First-principles data

Calculations on ordered Si0.5Ge0.5 (P-3m1) with hybrid DFT (HSE06) yield a computed lowest direct bandgap of 0.810 eV. With r2SCAN+D3(BJ), we obtain for N (P42/mnm) (at 1 GPa) a computed lowest direct bandgap of 7.469 eV. Experimentally, N2 (Pa-3) has an optical gap of 8.5 eV (film, 6 K, VUV absorption). With hybrid DFT (HSE06), we obtain for CdZnIn4O8 (R3m) a computed lowest direct bandgap of 2.112 eV. Calculations on ordered Cs0.25Rb0.25K0.5Br (P2/m) (at the lattice parameters of CsRbK2Cl4) with DSH yield a computed lowest direct bandgap of 7.790 eV. Calculations on SeS (P1) (biaxially strained by +1.5% in the (010) plane) with HSEsol yield a computed lowest direct bandgap of 2.753 eV. With DD-PBE0, we obtain for rhombohedral BaTiO3 (under uniaxial strain of +1% in the [11-20] direction) a computed lowest direct bandgap of 4.067 eV. Measurements on unstrained BaTiO3 (tetragonal, P4mm) find a smallest direct gap of 3.05 eV (single crystal, 298 K, from k^2 extrapolation, optical absorption edge). With r2SCAN+D3(BJ)-ATM+SOC, we obtain for BeCd2Zn2Te5 (Imm2) a computed lowest direct bandgap of 1.407 eV. With hybrid DFT (HSE06), we obtain for LiBaBi (P6_3/mmc) (at the lattice parameters of LiBaSb) a computed lowest direct bandgap of 1.151 eV.